Calculated properties

Sr2SiGeH12 [R-3m], -1.2% biaxial strain in the (0001) plane
functional: DFT (r2SCAN)
electron effective mass: 0.32 m_0

GeH3BrClF [Pnma, no. 62]
functional: HISS
computed minimum vertical band gap: 4.713 eV
hole effective mass m_h* harmonically averaged over directions: 2.565 m_0

zinc tin nitride [R3m, no. 160]
functional: hybrid DFT (HSE06)
computed electronic band gap: 0.0 eV

Ga4Se3S [P63mc]
functional: MACE-MPA-0+D3(BJ) (machine-learned potential)
remark: without LO-TO splitting
highest Γ-point phonon frequency: 314 cm-1
experimental value: Ga4Se3S (alloy, P-6m2): highest zone-centre phonon = 324.9 cm⁻¹ (300 K, Raman scattering)

Co3Pt4Cu5 [P3m1, no. 156], +0.75% uniaxial strain parallel to [11-20]
functional: HISS
DOS within ~0.4 eV of E_F: 0.317 states/eV per atom
spin polarization near E_F: -2.29 %
maximum local spin moment: 2.001 μ_B

Rh7Co [Fm-3m, no. 225]
functional: DFT (PBEsol)
remark: not the ground state
average volume per atom: 13 Å^3/atom

Pt3Al4 [R-3m, no. 166]
functional: DFT (r2SCAN)
formation enthalpy: -1.0 eV per atom

LiAg2TaSe4 [I-4, no. 82], -3% uniaxial strain parallel to [100]
functional: SG4
remark: doubtful
electron effective mass: 0.75 m_0

BiMoN3 [Ama2], +2% uniaxial strain along [100]
functional: DFT (r2SCAN)
computed minimum vertical band gap: 1.266 eV

Nd2MnReSn2 [P-4m2, no. 115], under an applied pressure of 3 GPa
functional: DFT (PBEsol)
remark: doubtful
total magnetic moment per atom: 0.7 μ_B/atom

Ti2S3Te [P3m1]
functional: r2SCAN+rVV10
average volume per atom: 21 Å^3/atom

CsLiFeS2 [Cmme, no. 67], all spins aligned parallel
functional: hybrid DFT (HSE06)
computed electronic band gap: 2.1 eV

Hf2SnS4Te2 [P3m1, no. 156], -0.8% equibiaxial strain in (0001)
functional: HSE06+D3(BJ)
computed electronic band gap: 0.0 eV

Ag2PbHfO4 [P-6m2, no. 187]
functional: PET-OMat-S (machine-learned potential)
lowest ω_opt(Γ) (< 0 if imaginary): -145.6 cm-1

Ti2FePt9 [P4/mmm, no. 123]
functional: DFT (PBEsol)
remark: not the ground state
elastic stiffness coefficient c13: 208.8 GPa
elastic stiffness coefficient c33: 373.8 GPa
elastic stiffness coefficient c44: 145.1 GPa
maximum local spin moment: 3.416 μ_B
Poisson's ratio (Voigt–Reuss–Hill average): 0.308
longitudinal wave speed c_L in a polycrystal: 4.823 km/s

Nb2Ru [P-3m1, no. 164]
functional: LDA (VWN)
DOS within ~0.2 eV of E_F: 0.497 states/eV per atom